Simulation summary

crystal & symmetry & system & theory & remark & result & lab value \\
\hline
Al2GaSb3 & P3m1 & - & PBE & - & cell parameter a 4.406 Å; c lattice constant 10.77 Å; mass density 4.486 g/cc; average nearest-neighbor distance 2.694 Å; minimum distance between any two atoms 2.690 Å & - \\
Ge2C3 & R3m & - & rev-vdW-DF2 & - & cell parameter a 2.907 Å; c lattice constant 46.57 Å; mass density 5.298 g/cc; average nearest-neighbor distance 1.807 Å; avg. interlayer spacing 15.52 Å & - \\
SiGe & C2/m & N incorporated on the Ge sublattice, under -1% of biaxial strain in the (11-20) plane ({110} on the underlying cubic axes), 12.5% N & PBEsol & - & cell parameter a 6.721 Å; b lattice parameter 3.772 Å; c lattice constant 6.713 Å; average bond length at the dopant site (4 nearest neighbors) 2.188 Å; change in average atomic volume -4.266 % & - \\
AlGaO3 & R-3 & - & PBEsol & - & cell parameter a 4.884 Å; c lattice constant 13.25 Å & - \\
Cd2TeSe & R3m & - & PBEsol & - & cell parameter a 4.450 Å; c lattice constant 21.80 Å; mass density 5.747 g/cc; average nearest-neighbor distance 2.681 Å; mean Te–neighbor distance (4 nearest neighbors) 2.783 Å & - \\
Ge5Si2C & P3m1 & In incorporated on the Ge sublattice (site 4 of 5), 5% In & PBEsol & - & cell parameter a 3.787 Å; c lattice constant 12.66 Å; mean dopant–nearest-neighbour distance 2.164 Å; change in average atomic volume 1.184 % & - \\
Cu2NbTi & P2/m & - & PBEsol & - & cell parameter a 4.786 Å; b lattice parameter 2.652 Å; c lattice constant 8.840 Å; mass density 7.927 g/cc; average nearest-neighbor distance 2.642 Å; lattice parameter β (conventional cell) 90.11 ° & - \\
AuAgO & Cmme & - & PBEsol & - & cell parameter a 6.347 Å; b lattice parameter 7.654 Å; c lattice constant 4.236 Å & - \\
rhombohedral perovskite GaLaO3 & - & F incorporated on the O sublattice, 4.17% F & PBE & - & cell parameter a 5.621 Å; c lattice constant 13.71 Å; average bond length at the dopant site (2 nearest neighbors) 2.206 Å; change in average atomic volume 2.559 % & - \\
Ag2TaSbO6 & R-3 & - & PBE & - & cell parameter a 5.557 Å; c lattice constant 13.84 Å; mass density 8.271 g/cc; average nearest-neighbor distance 2.089 Å; mean Ag–neighbor distance (3 nearest neighbors) 2.408 Å & - \\
TaNb3P4 & P1 & Hf substituting for Nb (site 1 of 3), 1 in 9 & PBE & - & cell parameter a 3.351 Å; b lattice parameter 6.217 Å; c lattice constant 6.703 Å; average bond length at the dopant site (6 nearest neighbors) 2.588 Å; change in average atomic volume 1.107 % & - \\
LaKC2O6 & Cm & - & PBEsol & - & cell parameter a 6.367 Å; b lattice parameter 5.181 Å; c lattice constant 8.337 Å; mass density 3.703 g/cc; average nearest-neighbor distance 1.542 Å; lattice parameter β (conventional cell) 103.6 ° & - \\
PdIrGe & P4/nmm & - & PBEsol & - & cell parameter a 3.839 Å; c lattice constant 6.272 Å; mass density 13.34 g/cc; average nearest-neighbor distance 2.418 Å; minimum distance between any two atoms 2.387 Å & - \\
BiSbTe3 & - & Se substituting for Te (next to 2 Bi and 1 Sb) in a sheet, 1 in 12 & PBEsol & - & cell parameter a 4.270 Å; b lattice parameter 7.400 Å; thickness d from the bottommost to the topmost atom 7.482 Å; average bond length at the dopant site (3 nearest neighbors) 2.840 Å; areal strain based on area per atom -0.881 % & - \\
NiCoSi2 & - & (010) surface slab, about 12 Å thick (on the ordered crystal's own axes) & PBEsol & - & cell parameter a 3.094 Å; b lattice parameter 5.202 Å; average nearest-neighbor distance 2.233 Å; thickness d from the bottommost to the topmost atom 10.54 Å & - \\
M'-TaYO4 & P2/c & Lu incorporated on the Y sublattice, 1 in 4 & PBE & - & cell parameter a 5.112 Å; b lattice parameter 5.533 Å; c lattice constant 5.296 Å; average bond length at the dopant site (8 nearest neighbors) 2.364 Å; change in average atomic volume -0.805 % & - \\
Ru3Rh4 & C2/m & - & PBE & - & cell parameter a 8.952 Å; b lattice parameter 2.699 Å; c lattice constant 8.120 Å; mass density 12.16 g/cc; average nearest-neighbor distance 2.668 Å; lattice parameter β (conventional cell) 95.77 ° & - \\
orthorhombic PtSi & - & - & PBE & - & cell parameter a 5.655 Å; b lattice parameter 3.628 Å; c lattice constant 5.992 Å; mass density 12.06 g/cc; average nearest-neighbor distance 2.438 Å; minimum distance between any two atoms 2.438 Å & a = 5.577, b = 3.587, c = 5.916 Å (diffraction, on the paper's own axes), density = 12.4 g/cm³ (orthorhombic, 298 K) \\
rutile MnF2 & - & Bi incorporated on the Mn sublattice, 1 in 8 & r²SCAN & - & cell parameter a 4.905 Å; c lattice constant 3.426 Å; average bond length at the dopant site (6 nearest neighbors) 2.412 Å; change in average atomic volume 5.650 % & - \\
Ag8SnSe6 & Pmn21 & Co substituting for Ag (site 3 of 5), 1 in 16 & PBE & - & cell parameter a 8.062 Å; b lattice parameter 7.849 Å; c lattice constant 11.17 Å; average bond length at the dopant site (2 nearest neighbors) 2.415 Å; change in average atomic volume -2.046 % & - \\
ZrHfCN & R3m & Pb incorporated on the Hf sublattice, 1 in 7 & PBEsol & - & cell parameter a 3.278 Å; c lattice constant 15.97 Å; average bond length at the dopant site (6 nearest neighbors) 2.472 Å; change in average atomic volume 2.847 % & - \\
α′-FeCo & - & - & PBEsol & - & cell parameter a 2.811 Å; mass density 8.582 g/cc; average nearest-neighbor distance 2.434 Å; minimum distance between any two atoms 2.434 Å & a = 2.86 Å (wairauite), density = 8.2 g/cm³ (wairauite) \\
low cristobalite (SiO2) & - & - & PBEsol & - & cell parameter a 5.031 Å; c lattice constant 7.015 Å; mass density 2.247 g/cc; average nearest-neighbor distance 1.619 Å; minimum distance between any two atoms 1.619 Å & a = 4.972, c = 6.922 Å (α-cristobalite), density = 2.26 g/cm³ (cristobalite, X-ray density, phase in fly ash sintered at 1200 C, X-ray diffraction) \\
PtSnSe4 & P-3m1 & Fe incorporated on the Sn sublattice, 1 in 4 & rev-vdW-DF2 & doubtful & cell parameter a 3.823 Å; c lattice constant 10.36 Å; average bond length at the dopant site (6 nearest neighbors) 2.422 Å; change in average atomic volume -6.146 % & - \\
Ta2Se3Te & P3m1 & Bi incorporated on the Se sublattice (site 2 of 6), 1 in 18 & PBE+D3(BJ) & - & cell parameter a 3.482 Å; c lattice constant 25.25 Å; average bond length at the dopant site (3 nearest neighbors) 2.930 Å; change in average atomic volume 0.566 % & - \\
Be2MgAs2 & P-3m1 & - & r²SCAN & - & cell parameter a 3.779 Å; c lattice constant 6.416 Å; mass density 4.021 g/cc; average nearest-neighbor distance 2.389 Å; minimum distance between any two atoms 2.295 Å & a = 3.781 Å (Guinier powder X-ray diffraction) \\
InScZnO4 & R3m & - & PBEsol & - & cell parameter a 3.392 Å; c lattice constant 26.36 Å; mass density 5.482 g/cc; average nearest-neighbor distance 2.025 Å; minimum distance between any two atoms 1.959 Å & - \\
WMoN2 & P3m1 & O substituting for N (site 3 of 4), 1 in 16 & PBEsol & - & cell parameter a 5.669 Å; c lattice constant 5.702 Å; average bond length at the dopant site (6 nearest neighbors) 2.237 Å; change in average atomic volume 0.184 % & - \\
GaRuZrMg & F-43m & Ti incorporated on the Zr sublattice, 1 in 8 & PBEsol & - & cell parameter a 6.402 Å; average bond length at the dopant site (8 nearest neighbors) 2.665 Å; change in average atomic volume -1.201 % & - \\
Zr & Cmcm & - & PBE & - & cell parameter a 3.235 Å; b lattice parameter 5.600 Å; c lattice constant 5.167 Å; mass density 6.473 g/cc; average nearest-neighbor distance 3.184 Å; mean Zr–neighbor distance (12 nearest neighbors) 3.211 Å & Zr (hexagonal, P63/mmc): density = 6.49 g/cm³ \\
Al4Ga3As4Sb3 & Cm & Zn incorporated on the Al sublattice (site 3 of 4), 1 in 12 & PBEsol & - & cell parameter a 7.157 Å; b lattice parameter 4.133 Å; c lattice constant 23.97 Å; average bond length at the dopant site (4 nearest neighbors) 2.515 Å; change in average atomic volume -0.397 % & - \\
Tl2O & - & 2D slab & r²SCAN & - & cell parameter a 3.523 Å; thickness d from the bottommost to the topmost atom 3.035 Å & - \\